First-principles data

1. beta-tin silicon: vdW-DF-cx (remark: without LO-TO splitting) highest zone-center phonon frequency 339 cm⁻¹ [lab value: Si (diamond cubic, Fd-3m): highest zone-centre phonon = 520 cm⁻¹ (single crystal, micro-Raman)]
2. monoclinic ordered Hf0.5Zr0.5Si1.5Ge0.5 (Cm, #8): PET-OMat-S (machine-learned potential) (remark: without LO-TO splitting) highest zone-center phonon frequency 401 cm⁻¹
3. orthorhombic In2GaNSb2 (Imm2, #44): PET-OMat-S (machine-learned potential) (remark: doubtful: it relaxed to a cell whose proportions differ from the given one's by over 8%; without LO-TO splitting) highest zone-center phonon frequency 500 cm⁻¹
4. cubic ordered Sn0.5Ge0.5 (Fm-3m, #225): PW91 (remark: without LO-TO splitting) highest zone-center phonon frequency 125 cm⁻¹
5. CuSbOSe (R3m): SevenNet-0 (machine-learned potential) (remark: without LO-TO splitting) highest zone-center phonon frequency 275 cm⁻¹
6. rhombohedral ZrTaCSi (R3m, #160): SevenNet-0 (machine-learned potential) (remark: without LO-TO splitting) highest zone-center phonon frequency 518 cm⁻¹
7. rhombohedral Sb2STe2 (R3m, #160), -0.5% biaxial strain in the (0001) plane: PBE+D3(BJ) (remark: without LO-TO splitting) highest zone-center phonon frequency 213 cm⁻¹
8. rhombohedral Bi4Te2Se (R-3m, #166), -0.8% uniaxial strain along [1-100]: PET-OMAD-S+D3(BJ) (machine-learned potential) (remark: without LO-TO splitting) highest zone-center phonon frequency 138 cm⁻¹
9. tetragonal KInF4 (potassium tetrafluoroindate) (I-4m2, #119): PET-MAD-S 1.6+D3(BJ) (machine-learned potential) (remark: without LO-TO splitting) highest zone-center phonon frequency 540 cm⁻¹
10. MgHg4S5 (I-4m2): r2SCAN (remark: without LO-TO splitting) highest zone-center phonon frequency 344 cm⁻¹
11. tetragonal YNbO4 (yttrium niobate) (P-4m2, #115): PBE (remark: without LO-TO splitting) highest zone-center phonon frequency 625 cm⁻¹ [lab value: YNbO4 (M fergusonite (monoclinic), C2/c): highest zone-centre phonon = 815 cm⁻¹ (powder, Raman-active modes only, Raman spectroscopy)]
12. tetragonal ScZnTlC2 (P-4m2, #115): MACE-MPA-0 (machine-learned potential) (remark: without LO-TO splitting) highest zone-center phonon frequency 430 cm⁻¹
13. rhombohedral ordered In0.6Ga0.4P0.2Sb0.8 (R3m, #160): PET-OMAD-S (machine-learned potential) (remark: without LO-TO splitting) highest zone-center phonon frequency 328 cm⁻¹
14. Mn6InGeC2 (P4/mmm): MACE-MPA-0 (machine-learned potential) (remark: without LO-TO splitting) highest zone-center phonon frequency 587 cm⁻¹
15. C15 yttrium dialuminide, at 0.5 GPa: MACE-MPA-0 (machine-learned potential) (remark: without LO-TO splitting) highest zone-center phonon frequency 324 cm⁻¹
16. cubic BaZrO3 (Pm-3m), started as P4mm: PBE (remark: without LO-TO splitting) highest zone-center phonon frequency 469 cm⁻¹ [lab value: highest zone-centre phonon = 520 cm⁻¹ (cubic perovskite, ceramic, IR spectroscopy)]
17. monoclinic CoNiAl2 (Pm, #6): PET-OMat-S (machine-learned potential) (remark: without LO-TO splitting) highest zone-center phonon frequency 482 cm⁻¹
18. hexagonal WO2 (tungsten dioxide) (P6_3/mmc, #194): rev-vdW-DF2 (remark: without LO-TO splitting) highest zone-center phonon frequency 709 cm⁻¹
19. L12 Au3Ni (Pm-3m, #221), at 8 GPa: PBEsol (remark: without LO-TO splitting) highest zone-center phonon frequency 197 cm⁻¹
20. HfPtSi (F-43m), -1% biaxial strain in the (110) plane: PBE (remark: without LO-TO splitting) highest zone-center phonon frequency 263 cm⁻¹
21. hexagonal La2LuAlO6 (P-6m2, #187): MACE-MPA-0 (machine-learned potential) (remark: without LO-TO splitting) highest zone-center phonon frequency 817 cm⁻¹
22. rutile TiO2 (P42/mnm), +2% uniaxial strain along [001]: PBEsol (remark: without LO-TO splitting) highest zone-center phonon frequency 791 cm⁻¹ [lab value: unstrained TiO2 (P42/mnm): highest zone-centre phonon = 828 cm⁻¹ (300 K, polarised Raman)]
23. AlCu (P-6m2), +2.4% biaxial strain in the (0001) plane: SevenNet-l3i5 (machine-learned potential) (remark: without LO-TO splitting) highest zone-center phonon frequency 300 cm⁻¹
24. alpha-gallium nitride: PET-OMAD-S+D3(BJ) (machine-learned potential) (remark: without LO-TO splitting) highest zone-center phonon frequency 690 cm⁻¹ [lab value: highest zone-centre phonon = 692 cm⁻¹ (300 K, inelastic x-ray scattering)]
25. In2GaAsSb2 (Imm2), +2.4% biaxial strain in the (010) plane: PET-OMat-S (machine-learned potential) (remark: without LO-TO splitting) highest zone-center phonon frequency 195 cm⁻¹
26. monoclinic ordered AlP0.25As0.5Sb0.25 (Pm, #6), -2.25% biaxial strain in the (010) plane: GFN1-xTB (tight binding) (remark: without LO-TO splitting) highest zone-center phonon frequency 443 cm⁻¹
27. monoclinic ordered Ta0.25Nb0.75C (C2/m, #12): PET-OMat-S (machine-learned potential) (remark: without LO-TO splitting) highest zone-center phonon frequency 642 cm⁻¹
28. monoclinic Nb2TiRe (P2/m, #10): PET-OMAD-S (machine-learned potential) (remark: without LO-TO splitting) highest zone-center phonon frequency 241 cm⁻¹
29. PbSnS2 (Pmm2): PBEsol (remark: without LO-TO splitting) highest zone-center phonon frequency 141 cm⁻¹
30. TaSe2 (tantalum diselenide), 2D slab: LDA (remark: without LO-TO splitting) highest zone-center phonon frequency 261 cm⁻¹
31. hexagonal MgS (magnesium sulfide) (P6_3mc, #186): r2SCAN (remark: without LO-TO splitting) highest zone-center phonon frequency 425 cm⁻¹ [lab value: MgS (Fm-3m): highest zone-centre phonon = 240 cm⁻¹ (infrared spectroscopy)]
32. hexagonal RuIr (P-6m2, #187), -3.6% biaxial strain in the (0001) plane: PBE (remark: without LO-TO splitting) highest zone-center phonon frequency 211 cm⁻¹